Simulation summary

When B3Si (Imma) is measured, the band gap is 2.0 eV (diffuse reflectance). B1WC predicts that B3Si [Imma] has a theoretical maximum bandgap in the neighbourhood of the Fermi energy of 2.218 eV and a theoretical E_gap (HOMO-LUMO) of 2.218 eV.